{"formula": "AlScZr", "sg": "#129", "xc": "SevenNet-l3i5 (machine-learned potential)", "isotropic shear modulus μ (Hill approximation) [GPa]": 18.99, "isotropic Young's modulus in the Voigt–Reuss–Hill (VRH) scheme [GPa]": 52.55, "single-crystal elastic constant C11 [GPa]": 112.5, "single-crystal elastic constant C12 [GPa]": 58.70, "single-crystal elastic constant C13 [GPa]": 70.80, "single-crystal elastic constant C33 [GPa]": 72.62}
{"formula": "Al2Cu2Pd2TiZr", "sg": "#115", "xc": "PET-MAD-S 1.6 (machine-learned potential)", "isotropic shear modulus μ (Hill approximation) [GPa]": 46.30, "isotropic Young's modulus in the Voigt–Reuss–Hill (VRH) scheme [GPa]": 125.5, "single-crystal elastic constant C11 [GPa]": 220.4, "single-crystal elastic constant C12 [GPa]": 83.65, "single-crystal elastic constant C13 [GPa]": 127.3, "single-crystal elastic constant C33 [GPa]": 179.2}
{"formula": "TiVP", "sg": "P-62m", "xc": "MACE-MPA-0 (machine-learned potential)", "isotropic shear modulus μ (Hill approximation) [GPa]": 116.8, "isotropic Young's modulus in the Voigt–Reuss–Hill (VRH) scheme [GPa]": 295.9, "single-crystal elastic constant C11 [GPa]": 368.5, "single-crystal elastic constant C12 [GPa]": 144.6, "single-crystal elastic constant C13 [GPa]": 138.7, "single-crystal elastic constant C33 [GPa]": 323.4}
{"formula": "Ti3ReAu2", "sg": "P4/mmm", "xc": "PET-OMat-S (machine-learned potential)", "isotropic shear modulus μ (Hill approximation) [GPa]": 57.84, "isotropic Young's modulus in the Voigt–Reuss–Hill (VRH) scheme [GPa]": 154.3, "single-crystal elastic constant C11 [GPa]": 234.7, "single-crystal elastic constant C12 [GPa]": 116.7, "single-crystal elastic constant C13 [GPa]": 128.1, "single-crystal elastic constant C33 [GPa]": 183.3}
{"formula": "Al2As3Ga", "sg": "#20", "xc": "PET-OMAD-S (machine-learned potential)", "isotropic shear modulus μ (Hill approximation) [GPa]": 36.72, "isotropic Young's modulus in the Voigt–Reuss–Hill (VRH) scheme [GPa]": 92.93, "ν_VRH": 0.265, "empirically predicted hardness H_V [GPa]": 5.545, "longitudinal sound speed in the polycrystalline material [km s⁻¹]": 5.219, "aggregate shear-wave velocity V_S [km s⁻¹]": 2.950}
{"formula": "titanium orthosilicate", "sg": "#65", "xc": "PET-OMAD-S+D3(BJ) (machine-learned potential)", "isotropic shear modulus μ (Hill approximation) [GPa]": 140.2, "isotropic Young's modulus in the Voigt–Reuss–Hill (VRH) scheme [GPa]": 356.2, "ν_VRH": 0.270, "longitudinal sound speed in the polycrystalline material [km s⁻¹]": 10.15, "aggregate shear-wave velocity V_S [km s⁻¹]": 5.694, "Debye temperature (elastic) [K]": 908.5}
{"formula": "AuLaNaSb", "sg": "#216", "xc": "GGA-PBEsol", "isotropic shear modulus μ (Hill approximation) [GPa]": 20.84, "isotropic Young's modulus in the Voigt–Reuss–Hill (VRH) scheme [GPa]": 55.37, "single-crystal elastic constant C11 [GPa]": 85.75, "single-crystal elastic constant C12 [GPa]": 37.73, "single-crystal elastic constant C44 [GPa]": 18.96}
{"formula": "AlAs3In3Sb", "sg": "#38", "xc": "PET-OMat-S (machine-learned potential)", "isotropic shear modulus μ (Hill approximation) [GPa]": 25.80, "isotropic Young's modulus in the Voigt–Reuss–Hill (VRH) scheme [GPa]": 65.75, "ν_VRH": 0.274, "empirically predicted hardness H_V [GPa]": 3.895, "longitudinal sound speed in the polycrystalline material [km s⁻¹]": 4.065, "aggregate shear-wave velocity V_S [km s⁻¹]": 2.267}
{"formula": "CV2Zn2", "sg": "#166", "xc": "PET-OMat-S (machine-learned potential)", "isotropic shear modulus μ (Hill approximation) [GPa]": 44.33, "isotropic Young's modulus in the Voigt–Reuss–Hill (VRH) scheme [GPa]": 117.7, "single-crystal elastic constant C11 [GPa]": 225.9, "single-crystal elastic constant C12 [GPa]": 82.81, "single-crystal elastic constant C13 [GPa]": 61.04, "single-crystal elastic constant C33 [GPa]": 173.1}
{"formula": "lithium aluminum disulfide", "sg": "#164", "xc": "PET-OMAD-S (machine-learned potential)", "isotropic shear modulus μ (Hill approximation) [GPa]": 40.42, "isotropic Young's modulus in the Voigt–Reuss–Hill (VRH) scheme [GPa]": 100.1, "single-crystal elastic constant C11 [GPa]": 157.6, "single-crystal elastic constant C12 [GPa]": 44.73, "single-crystal elastic constant C13 [GPa]": 17.02, "single-crystal elastic constant C33 [GPa]": 115.2}
{"formula": "Ca2HfP4Zr", "sg": "#10", "xc": "PET-MAD-S 1.6 (machine-learned potential)", "isotropic shear modulus μ (Hill approximation) [GPa]": 58.80, "isotropic Young's modulus in the Voigt–Reuss–Hill (VRH) scheme [GPa]": 143.0, "highest Γ-point phonon frequency of the simulation cell [cm-1]": 336.7, "ν_VRH": 0.216, "longitudinal sound speed in the polycrystalline material [km s⁻¹]": 5.907, "aggregate shear-wave velocity V_S [km s⁻¹]": 3.554}
{"formula": "B2 caesium iodide", "case": "at 0.5 GPa", "xc": "PET-OMAD-S (machine-learned potential)", "isotropic shear modulus μ (Hill approximation) [GPa]": 9.03, "isotropic Young's modulus in the Voigt–Reuss–Hill (VRH) scheme [GPa]": 22.61, "single-crystal elastic constant C11 [GPa]": 27.93, "single-crystal elastic constant C12 [GPa]": 8.80, "single-crystal elastic constant C44 [GPa]": 8.69, "ν_VRH": 0.252, "expt.": "CsI (CsCl type, Pm-3m) at ambient pressure: shear modulus 7.37 GPa (286 K, Hill average from single-crystal constants, ultrasonic pulse), C44 6.3 GPa (single crystal, 298 K), Poisson's ratio 0.254 (295 K, Hill average of measured single-crystal constants, ultrasonic pulse); CsI (Pm-3m) at ambient pressure: C11 24.6 GPa (300 K), C12 6.67 GPa (single crystal, 300 K); CsI (cubic, Pm-3m) at ambient pressure: Young's modulus 18 GPa (polycrystal, 293 K)"}